First-principles data

According to WC, a 2D form of PbSnO2 (+2% in-plane uniaxial strain perpendicular to the shortest lattice vector, other dimensions fixed) has a calculated smallest valence-to-conduction band gap at the same k-point of 2.491 eV. At the HSEsol level, ordered AlP0.5Sb0.5 (R3m) (under 2 GPa) shows a calculated smallest valence-to-conduction band gap at the same k-point of 1.120 eV. According to PW91, BaPbSn2O6 (P4/mmm) (-0.8% uniaxial strain along [110]) has a calculated smallest valence-to-conduction band gap at the same k-point of 1.563 eV. According to PBEsol, LiH (P63/mmc) has a calculated smallest valence-to-conduction band gap at the same k-point of 2.824 eV. According to B3LYP, CsMgCl3 (R-3m) has a calculated smallest valence-to-conduction band gap at the same k-point of 7.042 eV. When CsMgCl3 (P63/mmc) is measured, the band gap is 8.5 eV. According to HSE06@PBE, GaHf2NbO8 (I-4) has a calculated smallest valence-to-conduction band gap at the same k-point of 5.295 eV. According to PW91, zero-dimensional perovskite Cs4PbI6 has a calculated smallest valence-to-conduction band gap at the same k-point of 3.431 eV. In experiments on it, the optical gap is 3.06 eV (powder, 295 K, diffuse reflectance). According to TPSS, Ga7AlN8 (P3m1) has a calculated smallest valence-to-conduction band gap at the same k-point of 2.041 eV. According to PBEsol, Cd3HgS3Se (Pm) has a calculated smallest valence-to-conduction band gap at the same k-point of 0.356 eV. According to GW (G0W0 from PBEsol), SnPbSSe (Pm) (under uniaxial strain of -0.75% in the [010] direction) has a calculated smallest valence-to-conduction band gap at the same k-point of 1.064 eV. At the HSE06@PBE level, Ge4SSe2Te (Pm) (+1% biaxial strain parallel to (001), zero out-of-plane strain) shows a calculated smallest valence-to-conduction band gap at the same k-point of 1.174 eV. According to HSE06@PBE, CsH2AsO4 (P21/m) has a calculated smallest valence-to-conduction band gap at the same k-point of 5.799 eV. At the r2SCAN level, a 2D form of HfZrTiS6 shows a calculated smallest valence-to-conduction band gap at the same k-point of 1.406 eV. According to mBJ, BiAlO3 (P63/mmc) (on the lattice of YAlO3) has a calculated smallest valence-to-conduction band gap at the same k-point of 3.026 eV. According to LDA, PbZnS2 (P3m1) has a calculated smallest valence-to-conduction band gap at the same k-point of 1.325 eV. At the PBEsol level, a 2D form of WCrO6 shows a calculated smallest valence-to-conduction band gap at the same k-point of 1.263 eV.